α-CuMoO4: theory against experiment

Volume. Calculations give 14.43 Å³/atom with r²SCAN and 14.35 Å³/atom with r²SCAN+U. In the lab it is 12.68 Å³/atom (diffraction).